First-principles data

When holes in beta-Li2O4S is calculated with HSE06+SOC (remark: The holes are so heavy that they may hop rather than move in bands, which the calculation assumes), the S (300 K, doping 1e+18 cm⁻³) is 818 μV K⁻¹, the S (300 K, doping 1e+19 cm⁻³) is 620 μV K⁻¹, the S (300 K, doping 1e+20 cm⁻³) is 421 μV K⁻¹ and the S (300 K, doping 1e+21 cm⁻³) is 224 μV K⁻¹.
When BiMg2MnO6 (R3) is calculated with r2SCAN+U, the ⟨ω_ph⟩ is 358 cm⁻¹, the Debye temperature from the mean lattice vibrational frequency is 686 K, the largest gap in the vibrational density of states (VDOS) is 40 cm⁻¹, the zero-point energy (ZPE) is 66.5 meV/atom and the specific heat capacity at constant volume c_V (T = 298 K) is 0.470 J g⁻¹ K⁻¹.
When SiC (P63mc) is calculated with r2SCAN (remark: without LO-TO splitting), the highest optical phonon frequency at Γ is 970 cm⁻¹. As measured, SiC (3-layer polytype, F-43m) has a highest zone-centre phonon of 795 cm⁻¹ (Raman).
When CuSbYb (P63/mmc) is calculated with r2SCAN+SOC (remark: The undoped crystal's own electrons and holes change the coefficient by 10 μV/K or more up to 10²¹ per cm³ at 300 K, up to 10²¹ at 600 K and up to 10²¹ at 900 K, and the second set's often at heavier doping and lower temperature too. Those values, of which some even have their sign reversed, hang on the overlap, and on giving electrons and holes the same relaxation time. r2SCAN can close a real gap), the intrinsic Seebeck coefficient at room temperature is -53 μV K⁻¹, the intrinsic Seebeck coefficient at 600 K is -71 μV K⁻¹ and the intrinsic Seebeck coefficient at 900 K is -80 μV K⁻¹.
When ScAl3 (P63/mmc) is calculated with r2SCAN, the TCR at room temperature is 0.41 % per K, the electrical resistivity at 77 K is 0.90 μΩ cm, the 300 K resistivity of a 8 nm line along the most conductive of the three axes is 27 μΩ cm, the 300 K current-weighted mean free path of conduction electrons is 21 nm, the transport relaxation time τ_tr (Drude model, 300 K) is 24 fs and the electronic part of the thermal conductivity at room temperature derived from the electrical resistivity via the W–F law is 67 W m⁻¹ K⁻¹.
We ran r2SCAN on orthorhombic LaO4Ta (remark: without LO-TO splitting) and found that its highest optical phonon frequency at Γ is 828 cm⁻¹. Measurements on LaO4Ta (P21/c) find a highest zone-centre phonon of 832 cm⁻¹ (polycrystal, 97.5% dense, infrared reflectivity fit).
We ran r2SCAN+U and HSE06 on CuMg14NiO16 (P4/mmm) and found that its total (electronic + ionic) dielectric constant is 10.0.
When CsHoSiS4 (P212121) is calculated with r2SCAN+rVV10 and r2SCAN, the stiffness coefficient c44 is 12.0 GPa, the stiffness coefficient c55 is 7.0 GPa and the stiffness coefficient c66 is 17.5 GPa.